First-principles data

1. HfGeO4 (space group I-4m2, No. 119): DFT (PBEsol) mean atomic volume 12.3 Å^3/atom [experiment: HfGeO4 (I41/a): volume = 10.34 Å³/atom (diffraction)]